Calculated properties

formula  symmetry  system  theory  remark  result  expt.
GeFe2O4  Fd-3m  -3% biaxial strain in the (111) plane  PET-OMat-S (machine-learned potential)  -  mean atomic volume 11 Å3/atom  unstrained GeFe2O4 (Fd-3m): volume 10.63 Å³/atom (diffraction)
MnO6RaTe  P312  at a pressure of 6 GPa  HSE12s  -  calculated band gap 4.1 eV  -
Hg4MgS2Se3  R3m  (0001) plane strained biaxially by -1.5%  DFT-r2SCAN  -  strain perpendicular to the (0001) plane 1.364 %  -
HfS2Se2Ta  -  2D slab, isotropic in-plane strain of +1.2%  DFT-PBEsol  -  work function φ 5.0 eV  -
Heusler Co2GaMn  -  -2.4% [110] uniaxial strain, lateral dimensions fixed  DFT-PBEsol  -  net magnetic moment μ 1.0 Bohr magnetons per atom  unstrained Co2GaMn (Fm-3m): saturation moment per atom 1.035 μB (5 K, magnetometry)
Ag6GaMg5  Immm  -  DFT-r2SCAN  -  heat of formation -0.2 eV atom⁻¹  -
AgPo2Y  Fd-3m  -  DFT-HSE06  -  calculated band gap 1.3 eV  -
Cd4S3Se  Pm  shear strain of +4.5% between the [100] and [001] directions  DFT-HSE06  -  electron band mass 0.15 m₀  -
HgPb3S2SeTe  I4mm  -  PET-MAD-S 1.6 (machine-learned potential)  -  heat of formation -0.5 eV atom⁻¹  -
Ge2S3Te  C2  -  DFT-PBEsol  doubtful  directionally averaged hole effective mass (harmonic mean) 0.879 m₀  -
F6Mo  Im-3m  at a pressure of 6 GPa  r2SCAN+D3(BJ)  -  mean atomic volume 15 Å3/atom  F6Mo (Pnma) at ambient pressure: volume 14.21 Å³/atom (diffraction)
Mg6SeTe5  C2/m  -  revTPSS  doubtful  electron band mass 0.23 m₀  -
Al2As5In4P  P3m1  -  DFT-r2SCAN  -  heat of formation -0.4 eV atom⁻¹  -
Y2As  P4/nmm  -  PET-MAD-S 1.6 (machine-learned potential)  -  incompressibility 64 GPa  -
Cu2HgPbS2Se2  Fmm2  -  SevenNet-0 (machine-learned potential)  -  lowest q = 0 optical phonon frequency ν_opt (minus sign if imaginary) 33.78 1/cm  -
CO2  P42/mnm  at a pressure of 4 GPa  DFT (LDA)  -  mean atomic volume 10 Å3/atom  CO2 (Pa-3) at ambient pressure: volume 14.82 Å³/atom (150 K, diffraction)